Computed values

## rhombohedral YCd₂SbO₆ (R3, rhombohedral)
HSE results
calculated energy gap: 3.50 eV

## wurtzite ZnSe (P6₃mc, hexagonal), -3% equibiaxial strain in (101̄0)
PBEsol+D3(BJ) results
calculated energy gap: 1.46 eV
measured: ZnSe (P63mc): band gap 2.87 eV (at 15 K, by transmission spectroscopy, on a single crystal)

## tetragonal K₂HgSnSe₄ (I4̄2m, tetragonal), +1.5% equibiaxial strain in (001)
r2SCANh results
calculated energy gap: 2.54 eV
measured: unstrained K2HgSnSe4 (tetragonal): band gap 2.01 eV

## rhombohedral Cd₄Zn₃S₅Te₂ (R3m, rhombohedral), P = 1.5 GPa
GGA-PBEsol results
calculated energy gap: 0.00 eV

## rhombohedral Ti₂PtNiGe₂ (R3m, rhombohedral)
HSE results
calculated energy gap: 1.16 eV

## RbCaSbI6 (P312), +1.5% biaxial strain in the (0001) plane
LDA results
remark: doubtful: it relaxed to a cell whose proportions differ from the given one's by over 8%
calculated energy gap: 2.32 eV

## orthorhombic SbNS₂Cl₆ (Immm, orthorhombic)
PBEsol+D3 results
calculated energy gap: 0.77 eV

## trigonal Sn₂TiS₃Se₃ (P3m1, trigonal), P = 2 GPa
r2SCAN+rVV10 results
calculated energy gap: 0.43 eV

## cubic Li₃SbS₄ (P4̄3m, cubic), -0.5% equibiaxial strain in (001)
LDA results
calculated energy gap: 1.10 eV

## orthorhombic Ca₂RhPdGa (Imm2, orthorhombic)
GAM results
calculated energy gap: 0.00 eV

## rhombohedral Ag₃AuTeSe (R3, rhombohedral), -1.6% equibiaxial strain in (0001)
M08-HX results
calculated energy gap: 3.62 eV

## ZnTe, under +6.75% shear between [001] and [110]
LDA (VWN) results
calculated energy gap: 0.77 eV
measured: unstrained ZnTe (cubic, F-43m): band gap 2.26 eV (300 K)

## hexagonal CaO (P6₃/mmc, hexagonal), -0.75% equibiaxial strain in (0001)
HSE results
calculated energy gap: 4.89 eV
measured: unstrained CaO (Fm-3m): band gap 6.9 eV (direct, optical)

## tetragonal RhNiHg₂ (P4/mmm, tetragonal), constrained to the RhNiZn₂ lattice
GGA-PBEsol results
calculated energy gap: 0.00 eV

## tetragonal In₄AlAs₅ (I4̄, tetragonal), constrained to the In₄AlP₅ lattice
GGA-PBEsol results
calculated energy gap: 0.65 eV

## hexagonal YIn₂GaO₆ (P6̄m2, hexagonal)
HSE results
calculated energy gap: 3.05 eV

## trigonal RbPbTlBr₆ (P312, trigonal), under biaxial strain of +1.5% in the (112̄0) plane, other dimensions fixed
GGA-PBEsol results
calculated energy gap: 1.41 eV

## MgHgSe2 (I-42d), -2% uniaxial strain along [001]
LDA results
calculated energy gap: 0.58 eV

## cubic InAl₃As₄ (P4̄3m, cubic)
BEEF-vdW results
calculated energy gap: 1.16 eV

## triclinic In₂TeS₅ (P1, triclinic)
evGW@r2SCAN results
calculated energy gap: 3.36 eV

## rhombohedral CdInPSe (R3m, rhombohedral), [0001] axis strained uniaxially by -4.5%
HSE results
calculated energy gap: 1.17 eV

## tetragonal MoW₃S₁₂ (P4, tetragonal)
HSE06+D3 results
calculated energy gap: 1.76 eV

## orthorhombic Ta₂Mn₂Ir₃Rh (Fmmm, orthorhombic)
HSE12 results
calculated energy gap: 0.00 eV

## orthorhombic KSnH (Ama2, orthorhombic), -3% equibiaxial strain in (001)
HSE results
remark: doubtful: the cells may differ in a second way, such as a distortion that only some of them made, so their differences needn't come from the stated change
calculated energy gap: 1.40 eV